Computed values

BaAuAs in No. 63 was studied in r2SCAN+rVV10, where its average volume per atom equals 28.8 Å³/atom.
AlTeBr₃Cl₄ in No. 147 was studied in r2SCAN+D4, where its average volume per atom equals 31.5 Å³/atom.
Within LDA, VRhSi in No. 62 is found to have an inverse absorption coefficient α⁻¹ at 30.4 nm from time-dependent density functional theory of 15.5 nm, an inverse absorption coefficient α⁻¹ at 58.4 nm from time-dependent density functional theory of 9.0 nm, a reflectance at a wavelength of 30.4 nm from time-dependent density functional theory of 0.67 % and a reflectance at a wavelength of 58.4 nm from time-dependent density functional theory of 18.6 %.
Within PBE, LiBeGe in No. 216 is found to have a calculated Eg of 0.00 eV.
Within evGW0, BaP2O6 in P212121 is found to have a calculated Eg of 9.36 eV.
Y₂ZnN₂S in No. 166 was studied in GW (G₀W₀@r2SCAN), where its calculated Eg equals 3.41 eV.
Within GW (G₀W₀@r2SCAN), NaBaIrH6 in F-43m is found to have a calculated Eg of 5.23 eV.
S₃O₈ in No. 1 was studied in the Bethe-Salpeter equation (on r2SCAN's bands, from G0W0's gap), where its calculated first bright exciton energy (based on the G0W0 gap) equals 3.73 eV.
YRhSe3 in Cmcm was studied in r2SCAN, where its mass density equals 6.91 g/cc, its E_hull (compound itself excluded from the hull) equals 53 meV per atom, its atomisation energy per atom equals 4.73 eV per atom and its Fermi-level density of states equals 0.01 per eV per atom.
Within r2SCAN, BaCu₂S₂ in No. 62 is found to have an average volume per atom of 19.2 Å³/atom. As measured, it has a volume of 19.51 Å³/atom (diffraction).
Within r2SCAN+rVV10, K₄BeSb₂ in No. 166 is found to have a mass density of 2.44 g/cc, an E_hull (compound itself excluded from the hull) of 0 meV per atom and an atomisation energy per atom of 2.36 eV per atom.
B-V₂O₅ in No. 15 was studied in r2SCAN+rVV10 (remark: without LO-TO splitting), where its highest optical phonon frequency at Γ equals 967 cm⁻¹. In experiments on V2O5 (layered V2O5 (PDF 41-1426), Pmmn), the highest zone-centre phonon is 996 cm⁻¹ (powder, operando Raman spectroscopy).
PbZrS₃ in No. 62 was studied in r2SCAN+rVV10, where its mass density equals 5.50 g/cc, its E_hull (compound itself excluded from the hull) equals -19 meV per atom and its atomisation energy per atom equals 5.03 eV per atom.
FeB-type HfSi was studied in r2SCAN, where its net magnetization equals 0.00 μB/atom.
Within r2SCAN+rVV10, Y₂Tl₂N in No. 164 is found to have a charge-current spin polarization Pj (majority spin positive) of 0.0 %, an RMS Fermi velocity vF,rms of 6.33 10⁵ m/s, a lowest plasma frequency ωp along any direction of 2.32 eV, a resistivity–MFP product of 20.4 10⁻¹⁶ Ω m², a minimum ρλ over the transport axes of 15.9 10⁻¹⁶ Ω m² and a ρλ figure of merit along the least favorable axis of 48.2 10⁻¹⁶ Ω m².
Within a Pourbaix diagram (r2SCAN, with tabulated energies of ions and oxides), CaAu₂Si₂ in No. 139 (pH: 7) is found to have a Gibbs free energy relative to the stable Pourbaix phases at 1.23 V and pH 7 of 4.64 eV per atom, a fraction of atoms, not counting oxygen and hydrogen, that pass into solution or the gas phase at pH 7 and a potential of 1.23 V of 60 % and a volume of O-bearing solid corrosion products normalized to the volume of material consumed (pH 7, 1.23 V) of 0.0.